Simulation summary

When orthorhombic scandium manganese sulfide ScMn₂S₃ (Immm, orthorhombic) is calculated with LDA, the theoretical bandgap is 0.00 eV. We ran PET-OMAD-S+D3(BJ) (machine-learned potential) on monoclinic ordered Sc₀.₆Ga₀.₄N (1 0 0) (C2/m, monoclinic) (d_slab = 4.5 Å) and found that its γ_surf is 3.48 J m⁻². When monoclinic tungsten carbide W₆C₅ (0 1 0) (C2/m, monoclinic) (d_slab = 9.1 Å) is calculated with r²SCAN+rVV10 (remark: doubtful: it includes the strain energy of another functional's geometry), the γ_surf is 3.23 J m⁻². We ran PBEsol on lithium-site magnesium in tetragonal lithium vanadium oxide LiVO₂ (P4/mmm, tetragonal) (1 in every 8 substituted) and found that its lattice parameter a is 2.892 Å, its length of lattice vector c is 3.935 Å, its average distance from the impurity site to the 6 nearest atoms is 2.020 Å and its relative change in volume per atom is 2.306 %. When GaN (C2/m) is calculated with r2SCAN, the mean atomic volume is 12.0 A^3/atom. As measured, GaN (P63mc) has a volume of 11.52 Å³/atom (diffraction). When cubic Co-Pt-Ag-Al compound CoPtAgAl (1 1 0) (F-43m, cubic) (d_slab = 6.4 Å) is calculated with PBEsol (remark: doubtful), the N(E) within ~0.2 eV of EF is 0.965 states/eV per atom and the maximum spin magnetic moment on a single atom is 1.424 μ_B. When tetragonal calcium nickel arsenide CaNi₂As₂ (I4/mmm, tetragonal) is calculated with LDA, the N(E) within ~0.4 eV of EF is 0.560 states/eV per atom. We ran r2SCAN on aragonite-type SrCO₃ and found that its theoretical smallest valence-to-conduction band gap at the same k-point is 5.044 eV. We ran r2SCAN on tetragonal zirconium titanium nitride Zr₂TiN₃ (1 1 0) (I4/mmm, tetragonal) (d_slab = 9.0 Å) and found that its work function φ is 2.14 eV. We ran PET-MAD-S 1.6+D3(BJ) (machine-learned potential) on tetragonal rubidium calcium arsenide Rb₅Ca₂As₃ (I4/mmm, tetragonal) and found that its K0 is 22 GPa. When tetragonal ordered Mg₀.₈Zn₀.₂O (I4/mmm, tetragonal) is calculated with revPBE+D3(BJ), the theoretical smallest valence-to-conduction band gap at the same k-point is 3.806 eV. We ran PBE on a (001) surface slab of Cd (~11 Å thick, outermost Cd replaced by Zn) and found that its average nearest-neighbor distance ⟨dNN⟩ is 2.955 Å, its height difference Δz between the highest and lowest atoms is 8.065 Å and its nearest-neighbor distance between a substituted site and the rest of the film is 2.906 Å. We ran LDA on orthorhombic ordered Ga₀.₅Al₀.₅P (1 0 0) (Pmn2₁, orthorhombic) (d_slab = 7.7 Å) and found that its VBM depth below vacuum is 5.89 eV. When a neutral scandium antisite on the antimony site in trigonal ScGe₂SbTe₅ (P3m1, trigonal) (36-atom supercell) is calculated with rev-vdW-DF2, the average outward movement of the atoms coordinating the defect site is -0.144 Å and the maximum host-atom displacement Δr_max is 0.265 Å. When carbon-site arsenic (site 2 of 2) in monoclinic Si₃CGe₂ (Cm, monoclinic) (1 in every 6 substituted) is calculated with r2SCAN, the ΔE_sub is -0.77 eV. When face-centered cubic Co (0 0 1) (d_slab = 8.8 Å) is calculated with revPBE, the theoretical bandgap is 0.00 eV. Experimentally, bulk Co (A1, Fm-3m) has a band gap of 0 eV (metallic, no gap). We ran PBEsol on rhombohedral Pd-Ni compound PdNi (10-10) (R-3m, rhombohedral) (d_slab = 6.1 Å) and found that its theoretical bandgap is 0.00 eV. We ran rev-vdW-DF2 on a sheet of HfVSe4 (C2/m) (2 layers) and found that its N(E) within ~0.2 eV of EF is 0.469 states/eV per atom, its spin polarization P close to the Fermi level is 77.09 % and its maximum spin magnetic moment on a single atom is 1.187 μ_B. We ran PBE on orthorhombic tungsten zirconium silicide WZrSi₂ (0 1 0) (Pmc2₁, orthorhombic) (d_slab = 10.0 Å) and found that its work function φ is 3.48 eV. When triclinic TaNbTiVSe₈ (P-1, triclinic) is calculated with PBE (remark: doubtful: it includes the strain energy of another functional's geometry), the Nb₂TiVSe₈–Ta₂TiVSe₈ mixing energy (C2/m endmembers as reference) is -0.286 meV atom⁻¹. When a neutral oxygen monovacancy (next to 3 Mg and 1 Ti) in inverse spinel Mg₂TiO₄ (Imma, orthorhombic) (28-atom supercell, referenced to the pure elements) is calculated with PBEsol (remark: doubtful: it includes the strain energy of another functional's geometry), the energy of formation is 6.31 eV. When triclinic palladium bismuth antimonide PdBiSb (0 0 1) (P-1, triclinic) (d_slab = 12.6 Å) is calculated with LDA, the work function φ is 4.15 eV. We ran PET-OMAD-S (machine-learned potential) on a neutral Ta vacancy in HfTaNbN3 (P21/m) (24-atom cell, from the pure elements) and found that its energy of formation is 0.33 eV. We ran SevenNet-l3i5 (machine-learned potential) on monoclinic Lu-Zr-Pt-Au compound LuZrPt₂Au₂ (Cm, monoclinic) and found that its GH is 42.64 GPa, its VRH Young's modulus is 116.3 GPa and its Γ-point frequency of the computational cell's topmost phonon branch is 183.6 cm^-1. We ran PBEsol on cubic Mn-Ga compound MnGa₄ (Im-3m, cubic) and found that its N(E) within ~0.4 eV of EF is 0.378 states/eV per atom and its maximum spin magnetic moment on a single atom is 1.045 μ_B. Measurements on it find an ordered moment of 0.8 μB (for Mn, at 1.5 K, by neutron powder diffraction, on a polycrystal). We ran PBEsol on a neutral silver monovacancy (2-fold site) in tetragonal silver oxide AgO (I4₁/a, tetragonal) (32-atom supercell) and found that its average outward movement of the atoms coordinating the defect site is 0.276 Å and its maximum host-atom displacement Δr_max is 0.290 Å. We ran PBE on monoclinic cadmium antimonide CdSb₄ (0 0 1) (P2₁/c, monoclinic) (d_slab = 18.1 Å) and found that its work function φ is 4.74 eV. When trigonal ordered In₀.₅Ga₀.₅As₀.₅Sb₀.₅ (P3m1, trigonal) is calculated with r2SCAN, the N(E) within ~0.4 eV of EF is 0.089 states/eV per atom. When a two-dimensional (2D) nanosheet of hexagonal tantalum telluride TaTe₂ (P6₃/mmc, hexagonal) (2-layer) is calculated with PBE+D3(BJ), the energy of cleavage is 0.71 J m⁻². We ran PBE+D3(BJ) on a neutral selenium monovacancy (site 3 of 3) in trigonal ordered MoSe₁.₅Te₀.₅ (P3m1, trigonal) (24-atom supercell) and found that its total magnetic moment per cell is 0.026 μ_B and its maximum spin magnetic moment on a single atom is 0.008 μ_B. We ran rev-vdW-DF2 on a sheet of GeS (R3m) (1 layer) (remark: doubtful) and found that its electron affinity is 4.20 eV. When GeS (Pnma) is measured, the electron affinity is 4.11 eV (photoemission ionisation energy minus band gap). When copper-site antimony in tetragonal tin copper oxide SnCuO₂ (P4mm, tetragonal) (1 in every 8 substituted) is calculated with r2SCAN (remark: doubtful: it includes the strain energy of another functional's geometry), the ΔE_sub is -1.97 eV.